1. LaMnSi2 (Cmcm): r2SCAN magnetic moment 0.89 Bohr magnetons per atom [observed: net moment 0.45 μB/atom (extrapolated to infinite field, at 4.2 K, by magnetic measurements, on a polycrystal)]
2. Nb₄Li₃ intermetallic (P6/mmm): MACE-MPA-0 (machine-learned potential) (remark: without LO-TO splitting) highest optical phonon frequency at Γ 374 1/cm
3. InAl₅N₆ (indium aluminum nitride) (R3): r2SCAN density 4.141 g/cm^3, mean NN distance 1.908 angstrom, unit-cell edge length a 5.503 angstrom, length of lattice vector c 15.31 angstrom, mean distance d_avg of the 4 nearest atoms from the N site 1.939 angstrom
4. SrCdSn₂P₄ (strontium cadmium tin phosphide) (I4̄): PBEsol (remark: without LO-TO splitting) highest optical phonon frequency at Γ 343 1/cm
5. ordered Rb₁.₅K₀.₅O (P4̄m2): PBE0-1/3 theoretical lowest direct bandgap 4.161 eV
6. Ti₄AuAg intermetallic (P4/mmm): HSE06 min. optical phonon freq. at Γ (imag. as negative) 74.38 1/cm
7. Hg₅MgS₂Te₄ (P3m1): r2SCAN theoretical band gap 0.00 eV
8. AlBCu₂Se₄ (I4̄): PET-OMAD-S (machine-learned potential) bulk elastic modulus 81 GPa